First-principles data

Q: What does DFT (PBE) give for tetragonal LiMnSb (space group P4/nmm)?
A: The volume is 19.7 Å³/atom.

Q: What does r²SCAN+U give for monoclinic Cr2VWO8 (space group C2/m)?
A: The volume is 10.3 Å³/atom.

Task: estimate the vdW-DF3-opt2 result for BiCdO2Br (space group P21/m).
Answer: volume 20.2 Å³/atom

Q: What does r²SCAN+rVV10 give for rock-salt CsBr (space group Fm-3m)?
A: The volume is 47.2 Å³/atom.

Task: estimate the DFT (PBE) result for SrZnSi2O6 (space group C2/c).
Answer: volume 12.1 Å³/atom

Q: What does DFT (r2SCAN) give for cubic BaPdTe (space group P2_13)?
A: The volume is 30.9 Å³/atom.

Task: estimate the r²SCAN+U result for monoclinic Rb3Co4O8 (space group C2).
Answer: volume 17.2 Å³/atom

Q: What does r²SCAN+rVV10 give for triclinic NiSe4S2Br2 (space group P-1)?
A: The volume is 25.3 Å³/atom.

Q: What does r²SCAN+rVV10 give for monoclinic Ni5V2O10 (space group C2/m)?
A: The volume is 9.7 Å³/atom.

Task: estimate the HSEsol result for monoclinic Al2Se3 (space group P2_1).
Answer: volume 24.4 Å³/atom
Measurements on Al2Se3 (Cc) find a volume of 24.63 Å³/atom (diffraction).

Q: What does r²SCAN+rVV10 give for tetragonal Cu2MoSe4 (space group P-42c)?
A: The volume is 23.7 Å³/atom.

Task: estimate the r²SCAN+rVV10 result for monoclinic Cu3(SeO3)2Cl2 (space group C2/m).
Answer: volume 15.0 Å³/atom
When it is measured, the volume is 15.19 Å³/atom (292 K, diffraction).

Q: What does r²SCAN+rVV10 give for TmAgTe2 (space group P-3m1)?
A: The volume is 27.9 Å³/atom.

Task: estimate the DFT (r2SCAN) result for Na2TiF6 (space group P321).
Answer: volume 13.7 Å³/atom
In the lab, Na2TiF6 (P-3m1) shows a volume of 13.93 Å³/atom (diffraction).

Q: What does DFT (r2SCAN) give for tetragonal Li9Np2N8 (space group I4/mmm)?
A: The volume is 12.1 Å³/atom.

Task: estimate the hybrid DFT (HSE06) result for orthorhombic Cs3AuC4 (space group Pmmm).
Answer: volume 32.4 Å³/atom